Simulation summary

Task: estimate the vdW-DF3-opt2 result for monoclinic GaCl₃ (#12).
Answer: a 11.860 Å, unit cell dimension b 6.781 Å, unit-cell edge length c 6.908 Å and lattice parameter β 125.39 °

Q: What does optB88-vdW give for witherite (BaCO3) (Pnma)?
A: The atomic volume is 15.2 A^3/atom.
When it is measured, the volume is 15.22 Å³/atom (diffraction).

Q: What does r2SCAN+D4 give for L21 Ni₂MnIn?
A: The atomic volume is 13.6 A^3/atom.
In the lab, it shows a volume of 14.01 Å³/atom (diffraction).

Q: What does vdW-DF-cx give for alpha-CoI2 (P-3m1)?
A: The local spin moment on Co is 0.92 μ_B.